## Si2CGe [No. 156]
DFT (PBE) results
V/N: 15.6 Å³/atom

## Ru2NiAl3(1 0 0) surface [No. 65], 8.2 Å film
DFT (PBE) results
workfunction: 4.90 eV

## hexagonal-diamond Ge [P63/mmc], (10-10) surface, 6.9 Å film, hydrogen-capped
rSCAN results
remark: doubtful: it includes the strain energy of another functional's geometry
surface formation energy with respect to the bulk and H2 molecules: 0.295 J/m^2

## ScVC2(11-20) surface [No. 166], 6.1 Å film
DFT (PBE) results
density of states within about 0.2 eV of the Fermi energy: 0.251 states/eV per atom

## HfSnS4, freestanding sheet
DFT (PBE) results
ionisation energy: 6.60 eV

## AuCu3-type ScIn3, neutral indium on the scandium site, 32-atom cell
DFT (PBEsol) results
average outward displacement of the defect's nearest neighbors: 0.024 Å
maximum atomic displacement in the host lattice: 0.024 Å

## ZrSiO4(1 1 0) surface [No. 141], 4.7 Å film
DFT (r2SCAN) results
nearest-neighbor distance averaged over all atoms: 1.724 Å
film thickness measured between the outermost atomic centers: 4.228 Å
minimum interatomic distance: 1.636 Å

## Co3Tc [No. 221]
DFT (PBE) results
ΔH_f: 0.10 eV per atom

## Al3GaP4 [No. 186]
DFT (PBE) results
ΔH_f: -0.57 eV per atom

## Au4Ag(0 0 1) surface [No. 12], 12.3 Å film
DFT (PBEsol) results
workfunction: 5.03 eV

## InAs, (110) film, about 9 Å thick, with Sb for the outermost As
PBE+D3 results
calculated band-gap energy: 0.67 eV

## MnP-type NiSi(1 0 0) surface, 7.7 Å film
WC results
remark: doubtful: it includes the strain energy of another functional's geometry
surface energy: 2.56 J/m^2

## TaSe2 [No. 194], freestanding sheet, 4 layers
optB86b-vdW results
workfunction: 5.61 eV
lab value: TaSe2 (P63/mmc): work function 5.5 eV (film, 4 layers, in-situ ultraviolet photoemission)

## 2H-MoTe2 [P63/mmc], sheet, 2 layers
DFT (LDA) results
CBM depth below vacuum: 4.11 eV
lab value: MoTe2 (P63/mmc): electron affinity 4.14 eV (film, 5.6 nm, UPS valence edge combined with the Tauc gap)

## Ge7Si3 [Cm], As substituting for Ge (site 1 of 7), 1 in 21
DFT (LDA) results
substitution energy E_sub: 0.63 eV

## Ge4SeS3 [No. 160]
DFT (LDA) results
remark: doubtful: it includes the strain energy of another functional's geometry
ΔH_f: -0.26 eV per atom